Simulation summary

With PBEsol+DMFT, we obtain for NiTa3 (space group Pm-3n) a largest lasting moment of a d shell in the paramagnet of 0.065 μB, a largest instantaneous moment of a d shell of 1.092 μB and a mass enhancement of the quasiparticles of 1.074.

Calculations on InAlCaO4 (space group P21/m) with r2SCAN+D4 (remark: doubtful) yield a hole mass (harmonic mean over directions) of 2.159 m_e.

With HSE06, we obtain for AlLa3O (space group P4/mmm) a formation energy of -1.26 eV/atom.

Calculations on SnCuZr2 (space group P4/mmm) with SevenNet-l3i5 (machine-learned potential) yield a lowest optical phonon at the zone centre (negative if imaginary) of 58.84 cm⁻¹.

Calculations on Pd2PtIn3 (space group P-3m1) with PBEsol yield a calculated band gap of 0.00 eV.

Calculations on RbIrS2 (space group R3m) with PBEsol (remark: without LO-TO splitting) yield a highest zone-center phonon of 343 cm-1.

Calculations on NaAu3TiTe4 (space group P-43m) with PBEsol yield a formation energy of -0.36 eV/atom.

Calculations on Mo2NiAl3 (space group R-3m) with PBEsol (remark: without LO-TO splitting) yield a highest zone-center phonon of 591 cm-1.

With PBEsol, we obtain for Zn3BeS2Se2 (space group R3m) an elastic constant C13 of 42.98 GPa, an elastic constant C33 of 146.0 GPa, an elastic constant C44 of 30.89 GPa, a Poisson's ratio (Hill average) of 0.294, a longitudinal speed of sound in a polycrystal of 5.170 km/s and a transverse speed of sound in a polycrystal of 2.790 km/s.

Calculations on Lu4S3O4 (space group Amm2) with SevenNet-0+D3(BJ) (machine-learned potential) yield a lowest optical phonon at the zone centre (negative if imaginary) of 62.25 cm⁻¹.

Calculations on RhPdYGe2 (space group I-4m2) with LAK yield a formation energy of -0.78 eV/atom.

With r2SCAN+D3(BJ), we obtain for P4SeS (space group P-1) an electron effective mass of 0.31 m_e.

With r2SCAN+D3(BJ), we obtain for 1T-hafnium(IV) selenide (space group P-3m1) (-2.4% uniaxial strain along [11-20]) a volume of 24.7 Å³/atom.

With r²SCAN, we obtain for GaNa4I5 (space group C2/m) a mean distance from I to its 6 nearest neighbours of 3.251 Å.

Calculations on Zn7S3Te4 (space group Imm2) (+3% shear strain between [001] and [100]) with PET-OMat-S (machine-learned potential) yield an energy relative to the unstrained cell of 2.392 meV/atom and a shear stress of 1.011 GPa.

Calculations on CaBaS2 (space group R-3m) with PBEsol yield a volume of 26.9 Å³/atom.

With PET-MAD-S 1.6 (machine-learned potential), we obtain for Cd3Zn3Se5Te (space group P3m1) an elastic constant C44 of 16.66 GPa, a Poisson's ratio (Hill average) of 0.326, a longitudinal speed of sound in a polycrystal of 3.763 km/s, a transverse speed of sound in a polycrystal of 1.912 km/s and an elastic Debye temperature of 213.5 K.

Calculations on Sc2AsPSe8 (space group P1) (on the lattice of Au2AsPSe8) with HSE06+D3(BJ) yield a calculated band gap of 0.73 eV.

With PET-OMat-S (machine-learned potential), we obtain for W2Ga (space group I4/mcm) a volume of 15.6 Å³/atom.

With LDA, we obtain for sodium metagallate (space group I-42d) (-2% biaxial strain in the (100) plane) an energy relative to the unstrained cell of 4.703 meV/atom and a mean in-plane stress, positive in tension of -2.893 GPa.

With PBEsol, we obtain for ScNa2SbSe4 (space group P2/m) (remark: doubtful) a mean electronic relative permittivity of 9.532 and a long-wavelength refractive index (mean over directions) of 3.087.

Calculations on GaMnO3 (space group P63/mmc) with r²SCAN yield a density of states within about 0.2 eV of the Fermi level of 0.238 states/eV per atom, a spin polarisation near the Fermi level of 100 % and a largest spin moment on one atom of 3.736 μB.

Calculations on ZrNb2WP4 (space group Pmm2) (on the lattice of TaNb2WP4) with HISS yield a density of states within about 0.2 eV of the Fermi level of 0.205 states/eV per atom.

Calculations on Al4CdAs4Te (space group R3m) with r²SCAN yield a lowest optical phonon at the zone centre (negative if imaginary) of 30.51 cm⁻¹.

With r²SCAN, we obtain for Zr2S (space group P63/mmc) (+1.5% uniaxial strain along [0001], other dimensions held) (remark: without LO-TO splitting) a highest zone-center phonon of 305 cm-1.

Calculations on InSbS4 (space group P2/m) (-1.5% uniaxial strain along [010], other dimensions held) with r2SCAN+D3(BJ) (remark: without LO-TO splitting) yield a highest zone-center phonon of 350 cm-1.

Calculations on hafnium(IV) oxide (space group Pca21) (+1% uniaxial strain along [100], other dimensions held) with optPBE-vdW yield an energy relative to the unstrained cell of 1.060 meV/atom and a uniaxial stress, positive in tension of 3.349 GPa.

With r²SCAN, we obtain for Sn3CdSe4 (space group P4/mmm) a lattice constant a of 4.215 Å, a lattice constant c of 11.82 Å, a density of 6.203 g/cm³, a mean distance to the nearest neighbour of 2.886 Å, a shortest distance from Se to its first shell of neighbours of 2.829 Å and a longest distance from Se to its first shell of neighbours of 3.080 Å.

In the lab, Al2O3 (R-3c) shows a volume of 8.53 Å³/atom (diffraction). Calculations on aluminum(III) oxide (space group Pbcn) with r²SCAN yield a volume of 8.3 Å³/atom.

Calculations on IrIn2 (space group I4/mcm) with SevenNet-0 (machine-learned potential) yield a formation energy of -0.18 eV/atom.

Calculations on GaB3N4 (space group P-43m) with PET-OMAD-S (machine-learned potential) yield a shear modulus (Hill average) of 227.8 GPa, a Young's modulus (Hill average) of 548.0 GPa, a highest zone-centre vibration of the computed cell of 1028 cm⁻¹, an energy of mixing from GaN and BN in the F-43m structure of 326.3 meV/atom, a Poisson's ratio (Hill average) of 0.203 and a Vickers hardness (empirical estimate) of 34.39 GPa.

Calculations on rhombohedral tungsten(IV) sulfide (+2.4% shear strain between [11-20] and [1-100]) with HSE06+D3 yield a mean distance to the nearest neighbour of 2.381 Å, a shortest distance from S to its first shell of neighbours of 2.381 Å and a longest distance from S to its first shell of neighbours of 2.401 Å.